Within r2SCAN meta-GGA, a two-dimensional (2D) nanosheet of cadmium bromide (CdBr$_2$) (in-plane uniaxial ε = +2%, ⊥ shortest lattice translation) (remark: without LO-TO splitting) is found to have a top optical phonon of 178 cm⁻¹.
beta-PbO in Pbcm was studied in r2SCAN+rVV10, where its lattice constant a equals 5.921 Å, its lattice constant b equals 5.503 Å, its lattice constant c equals 4.721 Å, its density equals 9.637 g/cm³, its mean distance to the nearest neighbour equals 2.233 Å and its shortest distance from Pb to its first shell of neighbours equals 2.233 Å. Experiment gives PbO (Pbcm) a = 5.891, b = 5.489, c = 4.775 Å (diffraction, on the paper's own axes) and a density of 9.71 g/cm³ (orthorhombic).
ordered Hf$_{2.5}$Zr$_{0.5}$Se$_4$ in P1 (-1% axial strain in the [001] direction) was studied in r2SCAN meta-GGA, where its density of states within about 0.4 eV of the Fermi level equals 0.435 states/eV per atom, its energy relative to the unstrained cell equals 0.711 meV/atom and its uniaxial stress, positive in tension equals -1.085 GPa.
Within DFT (PBEsol), MgCdHg$_2$Te$_4$ in R3m is found to have a shear modulus (Hill average) of 13.14 GPa, a Young's modulus (Hill average) of 35.53 GPa, an elastic constant C11 of 62.40 GPa, an elastic constant C12 of 32.11 GPa, an elastic constant C13 of 27.08 GPa and an elastic constant C33 of 63.78 GPa.
MgHfPb$_2$O$_6$ in F-43m was studied in AM05, where its volume equals 14.2 Å³ per atom.
CoNb$_6$ in I4/mmm (+1.5% axial strain in the [001] direction) was studied in GFN1-xTB (tight binding), where its energy relative to the unstrained cell equals 1.503 meV/atom and its uniaxial stress, positive in tension equals 1.257 GPa.
Within r2SCAN meta-GGA, Ti$_2$Rh$_2$CoCuAl$_2$ in P-4m2 is found to have a volume of 13.6 Å³ per atom.
Within GFN1-xTB (tight binding), Si3GeC4 in Cm (Cm order with 38% unlike pairs) is found to have an energy relative to the Cm order with 42% unlike pairs of -0.049 meV/atom.
C4H4I2ZnN2 in C2/c was studied in r2SCAN+D3(BJ), where its lowest optical phonon at the zone centre (negative if imaginary) equals 29.11 cm⁻¹, its mean electronic relative permittivity equals 3.976 and its long-wavelength refractive index (mean over directions) equals 1.994.
Within mBJ, chalcopyrite CuAlS2 in I-42d is found to have a calculated band gap of 2.53 eV. In the lab, it shows a band gap of 3.4 eV.
Hg$_3$Ag in Pmm2 (cell parameters taken from Au$_3$Ag) was studied in HISS, where its density of states within about 0.2 eV of the Fermi level equals 0.219 states/eV per atom.
Within r2SCAN+D3(BJ), C$_{13}$H$_{17}$F$_2$N$_5$O$_2$Pt in P-1 is found to have an energy of formation of -0.29 eV per atom.
sodium manganese dioxide (NaMnO$_2$) in P2/c (+1.5% axial strain in the [001] direction) was studied in PBEsol+DMFT, where its largest lasting moment of a d shell in the paramagnet equals 3.890 μB and its largest instantaneous moment of a d shell equals 3.970 μB.
Within r2SCAN meta-GGA, Pt$_2$PdNi$_3$ in P3m1 is found to have a bulk modulus of 211 GPa.
Cs$_2$Hg$_2$Te$_3$ in C2/m was studied in HSE03, where its calculated band gap equals 0.70 eV.
Within r2SCAN meta-GGA, TiV3In2Si2 in P3m1 is found to have a density of states within about 0.2 eV of the Fermi level of 0.457 states/eV per atom, a spin polarisation near the Fermi level of -7.07 % and a largest spin moment on one atom of 0.910 μB.
Within SevenNet-l3i5 (machine-learned potential), BaSrMgGa$_2$P$_4$ in Cm is found to have a volume of 23.3 Å³ per atom.
Within DFT (PBEsol), Mg$_2$Ga in P-62c (pressurized to 8 GPa) is found to have a density of 3.789 g/cm³, a mean distance to the nearest neighbour of 2.725 Å, a longest distance from Ga to its first shell of neighbours of 2.861 Å and a change in volume of -12.14 %. Measurements on Mg2Ga (P-62c) at ambient pressure find a density of 3.25 g/cm³ (single crystal, X-ray density).
Within DFT (PBEsol), Sm$_2$NiZnO$_6$ in C2/m is found to have a density of 7.971 g/cm³, a mean distance to the nearest neighbour of 1.966 Å, a lattice constant a of 9.215 Å, a lattice constant b of 5.277 Å, a lattice constant c of 5.432 Å and a β of the conventional cell of 124.8 °.
GaAlBi2 in Pmm2 (-3% biaxial strain in the (001) plane) was studied in DFT (PBEsol), where its mean in-plane stress, positive in tension equals -1.970 GPa.
BaCu2P2 in P4/nmm was studied in r2SCAN meta-GGA, where its volume equals 18.3 Å³ per atom.
H$_2$GaCl$_5$ in P1 was studied in rev-vdW-DF2, where its volume equals 22.8 Å³ per atom.
CdSn$_4$Se$_5$ in I4/m (pressurized to 3 GPa) was studied in r2SCAN meta-GGA, where its change in volume equals -5.050 %.
Within MS1, Mg$_3$La$_3$Pt$_2$Pd in P-62m (biaxial ε$_∥$ = -1%, (0001) plane) is found to have a density of states within about 0.2 eV of the Fermi level of 0.709 states/eV per atom, an energy relative to the unstrained cell of 1.229 meV/atom and a mean in-plane stress, positive in tension of -0.811 GPa.